We ran GGA-PBE on tetragonal perovskite barium titanate (-3.6% biaxial strain parallel to (001), zero out-of-plane strain) and found that its static dielectric constant is 46.2. Experimentally, unstrained BaTiO3 (P4mm) has a static permittivity of 1700 (ceramic, 298 K).

When Ge2 Si2 Ta1 Ti1 (F222) is calculated with GGA-PBEsol, the density of states within about 0.2 eV of the Fermi level is 0.290 states/eV per atom.

We ran PET-MAD-S 1.6 (machine-learned potential) on Hf1 Nb3 Si4 (Pm) and found that its volume is 15.6 Å³/atom.

When Ge1 Si1 (P3m1) (+3% biaxial strain parallel to (0001), zero out-of-plane strain) is calculated with HSE, the calculated smallest direct gap is 0.650 eV.

When NaZnAs (P4/nmm) is calculated with LDA (remark: without LO-TO splitting), the highest zone-center phonon is 248 cm-1.

We ran r²SCAN on Zn2SnO4 (zinc orthostannate) (Pbam) (biaxially strained by +1% in the (001) plane) and found that its longest distance from O to its first shell of neighbours is 2.134 Å and its strain normal to the (001) plane is -0.816 %.

We ran PET-OMat-S (machine-learned potential) on Ba1 Mn1 Sb2 (I4/mmm) and found that its volume is 30.5 Å³/atom. Experiment gives it a volume of 31.22 Å³/atom (diffraction).

We ran HSE06@PBE on hexagonal gallium nitride (uniaxial strain ∥ [0001]: -1%) and found that its calculated smallest direct gap is 3.242 eV. When unstrained GaN (P63mc) is measured, the band gap is 3.36 eV (300 K, direct).

When Cu1 In2 O4 (Fd-3m) is calculated with r²SCAN, the density of states within about 0.4 eV of the Fermi level is 0.444 states/eV per atom, the spin polarisation near the Fermi level is -96.55 % and the largest spin moment on one atom is 0.640 μB.

We ran GW (G₀W₀@PBE) on hawleyite (cadmium sulfide) (pressurized to 1 GPa) and found that its calculated band gap is 1.97 eV. In experiments on CdS (sphalerite, F-43m) at ambient pressure, the band gap is 2.4 eV.

When InP (indium phosphide) (P63/mmc) is calculated with AM05, the density of states within about 0.2 eV of the Fermi level is 0.374 states/eV per atom and the mean Fermi velocity is 6.615 10⁵ m/s.

We ran GW (G₀W₀@PBE) on α-magnesium chloride (R-3m) (pressurized to 1 GPa) and found that its calculated band gap is 8.12 eV. Measurements on MgCl2 (R-3m) at ambient pressure find a band gap of 9.2 eV.

When Hf1 N3 Nb1 Zr1 (Imm2) is calculated with rev-vdW-DF2, the density of states within about 0.2 eV of the Fermi level is 0.306 states/eV per atom.

We ran HSE on hexagonal diamond silicon and found that its calculated smallest direct gap is 1.742 eV. Measurements on Si (Fd-3m) find a smallest direct gap of 3.4 eV (300 K).

When As4 Ga1 In5 P2 (Cm) is calculated with PET-OMAD-S+D3(BJ) (machine-learned potential), the elastic Debye temperature is 254.3 K.

When O5 Ta1 V1 (I4mm) (pressurized to 12 GPa) is calculated with GGA-PBE, the change in volume is -7.967 %.